Cs2PrTe2Br (P-3m1) | r²SCAN+rVV10 | interband spacing to the next-higher band at the electron band edge 1.82 eV | closest approach in energy of the top valence band to the next lower band around the VBM 0.00 eV | effective hole mass m<sub>h</sub>* along the direction of smallest mass 0.49 mₑ | abs(E<sub>v</sub>↑ − E<sub>v</sub>↓) 0.00 eV | vertical energy spacing from the valence band edge to the next band below 0.00 eV
Cu<sub>12</sub>Ni<sub>8</sub>CsTe<sub>4</sub> (P4/mmm) | r²SCAN+rVV10 | ΔH<sub>f</sub> -0.10 eV/atom
ZrBaO<sub>3</sub> (Imma) | DFT (r2SCAN) | V/N 14.9 Å^3/atom; vs observed: ZrBaO3 (Pm-3m): volume 14.73 Å³/atom (diffraction)
SnOF<sub>2</sub> (C2/c) | r²SCAN+rVV10 | ΔH<sub>f</sub> -2.35 eV/atom
(113)-oriented NiLa<sub>2</sub>O<sub>4</sub> surface (P4<sub>2</sub>/ncm) | DFT (r2SCAN) | surface energy σ 1.08 J/m2
Ti<sub>12</sub>O<sub>25</sub> (C2/m) | DFT (r2SCAN) | total magnetic moment per atom 0.00 μB/atom
Mg<sub>6</sub>K<sub>5</sub>CsF<sub>18</sub> (C2/m) | r²SCAN+rVV10 | D<sub>calc</sub> 3.53 g/cc | energy above the lowest-energy combination of other phases 11 meV/atom | cohesive energy (E<sub>coh</sub>) 4.68 eV/atom
Zn<sub>7</sub>Zr<sub>6</sub>Li (R-3) | DFT (r2SCAN) | bulk modulus B 95 GPa
SnSe<sub>2</sub> (Fd-3m) | r²SCAN+rVV10 | ΔH<sub>f</sub> -0.43 eV/atom; vs observed: SnSe2 (P-3m1): formation enthalpy -124.7 kJ/mol (298 K)
MnLa<sub>3</sub>Si<sub>5</sub> (P-62c), neutral V<sub>Mn</sub> | DFT (r2SCAN) | net moment change per monovacancy (ΔM<sub>vac</sub>) 3.48 μ_B
Ti<sub>3</sub>Si<sub>2</sub> (P6<sub>3</sub>22) | DFT (r2SCAN) | shear modulus μ 91 GPa | modulus of elasticity 227 GPa
Mo<sub>3</sub>VHfScC<sub>6</sub> (P-6c2) | DFT (r2SCAN) | shear modulus μ 198 GPa | modulus of elasticity 484 GPa